Calculations on KSn2I4Br (space group Cmcm) with r2SCANh yield a magnetic moment of 0.0 μB/atom.
Calculations on Th13O14Te12 (space group P4/nmm) with r2SCAN+rVV10 yield a formation energy of -3.0 eV/atom.
Calculations on KLuO2 (space group R-3m) with r2SCAN+U, at the ground state's structure yield an estimated depth of Ce³⁺'s 5d level below the conduction band of 0.62 eV.
With DFT-r2SCAN, we obtain for the (170) face of scandium tungsten boride (ScWB3) (space group Cmcm) a surface energy of 2.7 J/m2.
Calculations on cesium silver telluride (CsAgTe) (space group P4/nmm) with DFT-r2SCAN yield a magnetic moment of 0.0 μB/atom.
Calculations on calcium ruthenium chloride (Ca2RuCl6) (space group C2/m) with DFT-r2SCAN yield a bulk modulus of 14 GPa.
Calculations on tetragonal As2O5 with DFT-HSE06 yield a volume of 12 Å³/atom. Experiment gives As2O5 (P212121) a volume of 12.07 Å³/atom (diffraction).
Calculations on elpasolite Cs2NaLaI6 with DFT-HSE06 yield a computed band gap of 4.3 eV.
Calculations on intermetallic Ca4Ni3Rh3Ga2 (space group R-3m) with a learned potential, on a structure that the potential relaxed and DFT didn't yield a volume by a learned potential, on a structure that it relaxed and DFT didn't of 17.17 Å³ per atom, a formation energy by a learned potential, on a structure that it relaxed and DFT didn't of -0.417 eV per atom and an energy above rivals by a learned potential, on a structure that it relaxed and DFT didn't of 44 meV per atom.
Calculations on Hg3Al6Ge2SiAs12 (space group I222) with r2SCAN+rVV10 yield a formation energy of -0.3 eV/atom.
With DFT-r2SCAN, we obtain for titanium tantalum oxide (Ti2TaO3) (space group P-62m) a density of 8.38 g/cm³, an energy above competing phases of 153 meV/atom, a cohesive energy of 6.79 eV/atom and a states at Fermi level of 0.57 per eV per atom.
With DFT-r2SCAN, we obtain for the (10-2) surface of CdAl12Sn5O24 (space group Pm) a surface energy of 1.0 J/m2.
With HSE06 with spin-orbit coupling where it matters, averaged at 300 K, we obtain for cadmium beryllium selenide (CdBeSe2) (space group Pna2_1) (carriers: holes) a mean hole mass in HSE06 of 0.72 mₑ.
Calculations on SrSi2O2 (space group P-3m1) with DFT-r2SCAN yield a magnetic moment of 0.0 μB/atom.
With r2SCAN+rVV10, we obtain for Rb15Ga(BF4)Br9Cl6 (space group R3m) a magnetic moment of 0.0 μB/atom.
With DFT-r2SCAN, we obtain for TiTa3Ni12 (space group Fmm2) a magnetic moment of 0.0 μB/atom.
Calculations on the (111) surface of ZrP2 (space group C2/m) with DFT-r2SCAN yield a work function of 4.6 eV.
With DFT-r2SCAN, we obtain for intermetallic Ti2Ir2PtZn(310) (space group C2/m) a work function of 4.6 eV.
Calculations on yttrium vanadium oxide (YV7O19) (space group P6_3mc) with an optimally tuned hybrid (PBE-based, with a spin-orbit correction) yield a computed excess of the least direct gap over the band gap, by the optimally tuned hybrid of 0.00 eV.
With HSE06, as a correction to r2SCAN+rVV10, we obtain for Cs3Al2SbTe3(100) (space group C2) (remark: about 1.1 eV more on a face of like energy) an ionisation energy by HSE06 of 2.32 eV and an electron affinity by HSE06 at the most stable face of 0.17 eV.
With r2SCAN+rVV10, against HSE06's band edges, we obtain for Si on the P site in Al7P5Se3 (space group P3m1) a defect's donor level, below the conduction-band bottom of 1.82 eV, a dopant acceptor level above the valence-band top of 1.91 eV and a defect's deepest level, from the nearer band edge of 0.74 eV.
Calculations on interstitial H in technetium aluminum germanide (Tc5Al4Ge6) (space group I4) with DFT-r2SCAN yield a binding energy of one added H atom of -1.13 eV, a volume that one added H atom takes up of 4.0 Å³ and a change of the cell's net moment with one H atom added of 0.00 μB.
With r2SCAN+U, we obtain for strontium lanthanum nickel oxide (SrLa15Ni8O32) (space group P1) a volume of 14 Å³/atom.
With DFT-r2SCAN, we obtain for Sc15Hf6Hg4Cd2B36 (space group C2/m) a volume of 12 Å³/atom.